- CdLa2Si (space group Fm-3m): optB88-vdW minimum optical phonon frequency ω_min at the Γ point (imaginary modes negative) 108.8 cm⁻¹
- ScInS2 (space group R-3m): TASK electron effective mass 0.84 m_e
- HgPb3S2Te2 (space group P3m1): r²SCAN (remark: doubtful: the gap is so narrow that the bands may be inverted) electron effective mass 0.19 m_e
- AgCuCdSnSeS3 (space group P1): r²SCAN electron effective mass 0.07 m_e
- AgSbF6 (space group R-3), at 12 gigapascals: HISS volume per atom 12.3 Å³ per atom [experiment: AgSbF6 (Ia-3) at ambient pressure: volume 14.70 Å³/atom (diffraction)]
- rhombohedral NbKO3 (space group R3m), under +3% shear between [11-20] and [1-100]: r2SCAN+D3(BJ)-ATM strain energy per atom 2.742 meV per atom, shear component of the stress tensor 2.266 GPa
- ZrSnSi2O7 (space group C2): HSE calculated smallest direct gap 4.189 eV
- Cr6O (space group P-31m): r²SCAN volume per atom 10.7 Å³ per atom
- Zn3CdTeSSe2 (space group Amm2): r²SCAN formation energy per atom -0.70 eV per atom
- AlCu2Mo (space group P4mm): r²SCAN phonon-induced electrical resistivity parallel to the basal plane at 300 K 13.71 μΩ-cm, phonon resistivity ρph parallel to c at T = 300 K 20.09 μΩ-cm, total EPC strength λ 0.411, electron mean free path λ (300 K) 9.097 nm
- CdMgO2 (space group C2/c): GGA-PBEsol electron effective mass 0.25 m_e
- ZnIrBa2O6 (space group Fm-3m), (001) biaxial strain, ε = -2%: GGA-PBEsol (remark: not the ground state) spin polarization P close to the Fermi level 28.14 %, largest single-site spin moment (m_max) 1.064 Bohr magnetons, strain energy per atom 6.436 meV per atom, mean in-plane stress (negative in compression) -4.217 GPa